Simulation summary

- YFe4Al4Si4 (I4/mmm): r²SCAN maximum magnetic moment on an individual atom 1.85 μB, magnetization 0.00 T, modulus of the electron spin polarization P(E_F) 0.0 %, energy of the lowest non-ferromagnetic order relative to the ferromagnetic state -59.8 meV per magnetic atom
- TaNiIr2 (Ama2): r²SCAN maximum magnetic moment on an individual atom 0.18 μB, magnetization 0.05 T, modulus of the electron spin polarization P(E_F) 5 %, energy of the lowest non-ferromagnetic order relative to the ferromagnetic state 1 meV per magnetic atom
- CaCo2 (Fd-3m): PBE maximum magnetic moment on an individual atom 1.52 μB, magnetization 0.64 T, modulus of the electron spin polarization P(E_F) 75 %, energy of the lowest non-ferromagnetic order relative to the ferromagnetic state 75 meV per magnetic atom
- Sr2Fe3O3Se2 (Pbam): r²SCAN maximum magnetic moment on an individual atom 3.19 μB, magnetization 0.00 T, energy of the lowest non-ferromagnetic order relative to the ferromagnetic state -89 meV per magnetic atom; vs experiment: ordered moment = 3.47 μB (for Fe, 2 K, neutron powder diffraction)
- KMnO2 (C2/m): r²SCAN+U+rVV10 maximum magnetic moment on an individual atom 3.33 μB, magnetization 0.00 T, energy of the lowest non-ferromagnetic order relative to the ferromagnetic state -43 meV per magnetic atom
- ScMnSi (P-62m): PBE maximum magnetic moment on an individual atom 2.18 μB, magnetization 0.51 T, modulus of the electron spin polarization P(E_F) 32 %, energy of the lowest non-ferromagnetic order relative to the ferromagnetic state 7 meV per magnetic atom
- Sr3MnTiO7 (I4mm): r²SCAN+U maximum magnetic moment on an individual atom 2.57 μB, magnetization 0.00 T, energy of the lowest non-ferromagnetic order relative to the ferromagnetic state -42 meV per magnetic atom
- Ta3Co (Fm-3m): PBE maximum magnetic moment on an individual atom 0.70 μB, magnetization 0.08 T, modulus of the electron spin polarization P(E_F) 5 %, energy of the lowest non-ferromagnetic order relative to the ferromagnetic state 7 meV per magnetic atom